Simulation summary

Within PBEsol, TiPtNi₂Si₄ [Pm] is found to have a volume of 13.9 Å³/atom.
rhombohedral molybdenum disulfide was studied in optB88-vdW, where its volume equals 18.3 Å³/atom. In the lab, it shows a volume of 17.73 Å³/atom (diffraction).
spinel tin nitride [Fd3̄m] (at p = 12 GPa) was studied in LDA, where its volume equals 12.0 Å³/atom.
Within SevenNet-l3i5 (machine-learned potential), cubic potassium borohydride [F4̄3m] (under uniaxial strain of +2% in the [110] direction) is found to have a volume of 12.7 Å³/atom. Experimentally, unstrained KBH4 (P42/nmc) has a volume of 12.01 Å³/atom (diffraction).
CuGaI₄ [I4̄] (+0.75% (001) biaxial strain) was studied in PET-OMAD-S (machine-learned potential), where its volume equals 35.5 Å³/atom. Experiment gives unstrained CuGaI4 (I-4) a volume of 35.91 Å³/atom (diffraction).
TaOTe [Cmmm] was studied in SevenNet-0 (machine-learned potential) (remark: doubtful: it relaxed to a cell whose proportions differ from the given one's by over 8%), where its volume equals 18.2 Å³/atom.
Within PET-MAD-S 1.6 (machine-learned potential), PtZnSeTe [P4/mmm] (under uniaxial strain of +1.2% in the [110] direction) is found to have a volume of 20.6 Å³/atom.
MoVSSe3 [P3m1] (+1% biaxial strain in the (0001) plane) was studied in PBE+D3(BJ), where its volume equals 19.1 Å³/atom.
Pb3Hf2SnO9 [Pm] was studied in r2SCAN, where its volume equals 14.1 Å³/atom.
Sn₂GeSi [P3m1] was studied in PBE+SOC, where its volume equals 29.4 Å³/atom.
titanium [Im3̄m] was studied in RPBE, where its volume equals 17.7 Å³/atom. When it is measured, the volume is 17.68 Å³/atom (298 K, diffraction).
B3 zinc oxide was studied in SevenNet-l3i5+D3(BJ) (machine-learned potential), where its volume equals 12.1 Å³/atom. As measured, ZnO (P63mc) has a volume of 11.80 Å³/atom (diffraction).